Simulation summary

## NaAgF$_2$ (R$\bar{3}$m)
HSE results
calculated minimum direct band gap: 3.75 eV
calculated E$_g$ (with SOC): 3.30 eV

## silver(I) molybdate (Fddd)
HSE results
calculated minimum direct band gap: 2.85 eV
calculated E$_g$ (with SOC): 2.82 eV
measured: Ag2MoO4 (Fd-3m): optical gap 3.38 eV (the highest of five samples, the lowest being 3.30 eV, at an unstated temperature, by diffuse reflectance, on a powder)

## tetragonal inverse spinel zinc orthogermanate
HSE results
calculated minimum direct band gap: 3.76 eV
measured: Zn2GeO4 (R-3): band gap 4.68 eV

## KSc$_3$In$_2$Se$_6$ (Cmcm)
HSE results
calculated minimum direct band gap: 1.31 eV
calculated E$_g$ (with SOC): 1.13 eV